DFT-PBE run on In2GaAlO6 in P-6m2, No. 187, -0.5% biaxial strain in the (0001) plane (remark: without LO-TO splitting) finished: ω_max(Γ) = 691 cm-1
DFT-PBE run on hematite (ferric oxide), +3% biaxial strain in the (0001) plane (remark: doubtful: the run may have ended in a false, metastable or unconverged electronic or spin state) finished: theoretical bandgap energy = 0.4 eV [experiment: unstrained Fe2O3 (α, corundum type, R-3c): band gap = 2.1 eV]
PET-OMat-S (machine-learned potential) run on SrPtSb in P-6m2, No. 187, +1.5% biaxial strain in the (0001) plane, other dimensions held (remark: without LO-TO splitting) finished: ω_max(Γ) = 158 cm-1
DFT-PBEsol run on Ru2IrCuAl2 in P4/mmm, No. 123 finished: V/N = 13 A^3/atom
SevenNet-0 (machine-learned potential) run on Li2CoNiO4 in P-3m1, No. 164 (remark: without LO-TO splitting) finished: ω_max(Γ) = 494 cm-1
revPBE run on quartz (silica) in P3121, No. 152 finished: electron effective mass m* = 0.51 m₀ [experiment: SiO2 (amorphous): electron mass = 0.5 m_e (film, tunnelling effective mass, thermally grown thin oxide, Fowler-Nordheim tunnelling)]
HSE06@PBE run on 4H-zinc sulfide, +3% biaxial strain in the (0001) plane finished: theoretical bandgap energy = 3.0 eV [experiment: unstrained ZnS (4H, P63mc): band gap = 3.85 eV]
DFT (LDA) run on CuGaBr4 in C2/m, No. 12 finished: Hill-averaged shear modulus G_H = 15.73 GPa, E_VRH = 41.08 GPa, ν_H = 0.306
rev-vdW-DF2 run on hexagonal boron nitride, +3% biaxial strain in the (0001) plane finished: ε_⊥ (normal to the (0001) plane) = 0.448 %
DFT-r2SCAN run on Ge3N4 (germanium nitride) in P31c, No. 159, -0.8% biaxial strain in the (0001) plane finished: lowest ω_opt(Γ) (< 0 if imaginary) = 117.0 cm-1, average high-frequency dielectric constant = 4.752, directionally averaged long-wavelength refractive index = 2.180, double refraction (n_e − n_o) = 0.007 [experiment: unstrained Ge3N4 (Fd-3m): refractive index = 2.4 (Brillouin scattering combined with laser ultrasonics)]
PBE+D3(BJ) run on NbW2MoSe8 in Pmm2, No. 25, -1.5% uniaxial strain along [001] finished: lattice parameter a = 3.329 Å, cell length b = 12.66 Å, unit-cell parameter c = 5.661 Å, mass per unit volume = 8.269 g/cm^3, mean distance to the closest neighbouring atom = 2.532 Å, minimum first-shell coordination distance d_min of Se = 2.523 Å
rigid-ion Morse (force field) run on Ba2ZrTiO6 in Fm-3m, No. 225, +2% biaxial strain in the (001) plane finished: lowest ω_opt(Γ) (< 0 if imaginary) = 114.4 cm-1
DFT-PBE run on DyLaRu6C4 in P6/mmm, No. 191, +1.2% biaxial strain in the (11-20) plane finished: lattice parameter a = 5.566 Å, unit-cell parameter c = 5.885 Å, mass per unit volume = 10.15 g/cm^3, mean distance to the closest neighbouring atom = 2.290 Å, minimum first-shell coordination distance d_min of C = 2.154 Å, longest center-to-vertex distance in the C coordination polyhedron = 2.207 Å
DFT (LDA) run on Sr2ZrNbO6 in P4/mmm, No. 123 finished: DOS near E_F (about ±0.2 eV) = 0.218 states/eV per atom
MACE-MPA-0 (machine-learned potential) run on LiPtF6 in R-3, No. 148, +1% uniaxial strain along [0001] finished: V/N = 14 A^3/atom
MACE-MPA-0 (machine-learned potential) run on PbSrHf2O6 in P4/mmm, No. 123 finished: lowest ω_opt(Γ) (< 0 if imaginary) = -89.45 cm-1
DFT-PBE run on Tl2Ga2S3Se in Pm, No. 6 finished: formation energy from the elements = -0.3 eV/atom
DFT (LDA) run on CdSMoO6, 2D slab finished: theoretical bandgap energy = 2.8 eV
PBE+D3(BJ) run on FeOCl-type zirconium nitride bromide, +1.6% biaxial strain in the (001) plane finished: V/N = 22 A^3/atom [experiment: unstrained ZrNBr (Pmmn): volume = 21.37 Å³/atom (diffraction)]
r2SCAN+rVV10 run on MnNi2Zn in Pmmm, No. 47 (remark: doubtful: it includes the strain energy of another functional's geometry) finished: formation energy from the elements = -0.3 eV/atom
DFT-PBE run on FeCoPtNi in Pmmm, No. 47, at 3 GPa finished: longest center-to-vertex distance in the Co coordination polyhedron = 2.603 Å, volume change = -1.415 %
rev-vdW-DF2 run on SiC (silicon carbide) in P-6m2, No. 187, -1% uniaxial strain along [1-100] finished: theoretical bandgap energy = 1.6 eV [experiment: unstrained SiC (3C): band gap = 2.3 eV (indirect; same value listed for 0 K and room temperature)]
PBE+D3(BJ) run on Ga3PAs2 in P3m1, No. 156 finished: formation energy from the elements = -0.3 eV/atom
DFT-r2SCAN run on CoNiGeSi in Pmc21 finished: DOS near E_F (about ±0.2 eV) = 0.292 states/eV per atom
B3LYP run on Sn3S4Se2 in P-3m1, No. 164, +1.5% biaxial strain in the (0001) plane, other dimensions held finished: theoretical direct gap E_g,dir = 2.164 eV
DFT-PBE run on Cs2PtC2 in P-3m1, No. 164 (remark: doubtful) finished: electron effective mass m* = 0.36 m₀
PBE+D3(BJ) run on TaWMo2Se8 in P-6m2, No. 187, -1.5% biaxial strain in the (11-20) plane, other dimensions held finished: DOS near E_F (about ±0.4 eV) = 0.206 states/eV per atom, E(ε) − E(0) = 4.323 meV atom⁻¹, mean in-plane stress σ_∥ (positive = tensile) = -2.243 GPa
DFT (LDA) run on CsPbBr2Cl in P4/mmm, No. 123, +2% biaxial strain in the (110) plane finished: theoretical bandgap energy = 1.3 eV [experiment: unstrained CsPbBr2Cl (alloy, Pnma): band gap = 2.59 eV]
DFT-PBEsol run on HfZr3O8 in P-4m2, +0.8% biaxial strain in the (110) plane finished: E(ε) − E(0) = 1.657 meV atom⁻¹, mean in-plane stress σ_∥ (positive = tensile) = 3.200 GPa
HSE06@PBE run on ZrI4 (zirconium tetraiodide) in P2/c, No. 13 finished: theoretical direct gap E_g,dir = 2.826 eV
r2SCAN+rVV10 run on CoNiSi2 in Pmn21, No. 31, +3.38% shear strain between [001] and [010] finished: DOS near E_F (about ±0.2 eV) = 0.301 states/eV per atom
r2SCAN+D4 run on cubic perovskite lanthanum aluminate, -0.8% biaxial strain in the (001) plane finished: V/N = 11 A^3/atom [experiment: unstrained LaAlO3 (Pm-3m): volume = 11.11 Å³/atom (diffraction)]